Calculated properties

formula, space group, case, theory, remark, result, expt.
BeZnSi2SbP3, "P1, #1", -, PET-OMat-S (machine-learned potential), -, K_0 76 GPa, -
CdSeO4, "Pmn21, #31", -, PET-OMat-S (machine-learned potential), -, mean atomic volume 14 A^3/atom, -
MgCu2SiS4, "I-42m, #121", +1.5% biaxial strain in the (001) plane, mBEEF, -, mean atomic volume 19 A^3/atom, "unstrained MgCu2SiS4 (Pmn21): volume = 18.83 Å³/atom (293 K, diffraction)"
CsTiO6Cl, "P312, #149", +2.4% biaxial strain in the (0001) plane, GGA-PBEsol, doubtful, ⟨ε_∞⟩ 4.091; long-wavelength index of refraction (isotropic average) 2.023, -
TaNb, "Cmme, #67", -, AM05, -, mean atomic volume 18 A^3/atom, -
MgB2C2, "I4/mcm, #140", -, r2SCAN meta-GGA, -, E_f -0.1 eV atom⁻¹, -
K2ThCu2S4, "C2/m, #12", at 6 GPa, r2SCAN+D3(BJ), -, mean atomic volume 20 A^3/atom, -
Mn2CoAl, "F-43m, #216", -0.5% uniaxial strain along [001], GGA-PBEsol, doubtful, mean atomic volume 11 A^3/atom, -
CaPbTi2O6, P4mm, -, GGA-PBEsol, -, E_f -2.8 eV atom⁻¹, -
MgZrRuCu, "P4mm, #99", -, DFT-LDA, -, mean atomic volume 16 A^3/atom, -
hP12-WB2, P63/mmc, -, SevenNet-l3i5 (machine-learned potential), -, mean atomic volume 9 A^3/atom, volume = 8.91 Å³/atom (diffraction)
YNiB2, "Amm2, #38", +1.5% uniaxial strain along [100], HSEsol, -, lowest optical phonon frequency at Γ (imaginary shown as negative) 140.1 cm⁻¹, -
orthorhombic InVO4, -, -, GGA-PBEsol, -, mean atomic volume 14 A^3/atom, volume = 13.53 Å³/atom (diffraction)
CuCd2AlS4, "I-4, #82", -, AM05, -, calculated electronic band gap 0.9 eV, -
V3AlC2, "P63/mmc, #194", -, HSE06 hybrid DFT, -, mean atomic volume 11 A^3/atom, -
Ca2MgTe3, P-3m1, -, AM05, -, calculated electronic band gap 1.6 eV, -
BaMgPt2In, "I-4m2, #119", -, r2SCAN meta-GGA, -, mean atomic volume 23 A^3/atom, -
Al7P2As3Bi2, "R3m, #160", -, HSE06 hybrid DFT, -, "calculated direct gap E_g,dir 0.527 eV", -
Ba3AsCl3, "Pm-3m, #221", -, GGA-PBEsol, doubtful: two programs disagree under PBEsol, effective mass of electrons 0.38 mₑ, -
Pb2ZnO3, "Immm, #71", -, DFT-LDA, -, effective mass of electrons 0.18 mₑ, -
MgZr3N4, "I4/mmm, #139", -, GGA-PBEsol, -, lowest optical phonon frequency at Γ (imaginary shown as negative) 198.1 cm⁻¹; ab-plane electron-phonon resistivity at 300 K 14.75 μΩ·cm; phonon-limited resistivity along the c axis at 300 K 29.56 μΩ·cm; λ 0.510; electron mean free path (EMFP) at 300 K 7.377 nm, -
SrCaPd2Zn, "Imm2, #44", -, r2SCAN meta-GGA, -, mean atomic volume 23 A^3/atom, -
brookite TiO2, Pbca, -1.6% uniaxial strain along [001], r2SCAN+D3(BJ)-ATM, -, calculated electronic band gap 2.7 eV, "unstrained TiO2 (brookite, Pbca): band gap = 3.2 eV (direct)"
Mn2FeOsSi8, "I4/mmm, #139", -, DFT-LDA, -, N(E) within ~0.4 eV of E_F 0.453 states/eV per atom, -